DFT results

HSE06 predicts that tetragonal BaWO4 in I41/amd, #141 has an incompressibility of 54 GPa. As measured, BaWO4 (scheelite, I41/a) has a bulk modulus of 57 GPa (powder x-ray diffraction under pressure).
r2SCAN gives Co5Cu4Ge2Sb in P3m1 (remark: doubtful: it includes the strain energy of another functional's geometry) a heat of formation of 0.15 eV per atom.
N12 gives tetragonal ordered HgS0.75Se0.25 in P-4m2, #115 an average volume per atom of 26.7 Å3/atom.
LDA predicts that trigonal ordered TiS1.5Se0.5 in P3m1, #156 (remark: doubtful: it includes the strain energy of another functional's geometry) has a heat of formation of -1.25 eV per atom.
LDA+U+SOC gives orthorhombic UO2Br in Cmcm, #63 (+2.4% strain along [100], no Poisson relaxation) a largest single-site spin moment (m_max) of 0.125 Bohr magnetons and a largest magnitude of the atomic orbital moment μL of 0.312 Bohr magnetons.
TM predicts that orthorhombic Ti6W5Al in Immm, #71 (+3% strain along [100], no Poisson relaxation) has a density of electronic states g(E) within roughly 0.4 eV on either side of the Fermi level of 1.134 states/eV per atom.
HSE06 gives orthorhombic ordered AuIn0.5Ga0.5S2 in P2221, #17 a theoretical lowest direct bandgap of 0.600 eV.
HSE06 predicts that Co3CuAl3 in R3m (remark: doubtful: it includes the strain energy of another functional's geometry) has a heat of formation of -0.09 eV per atom.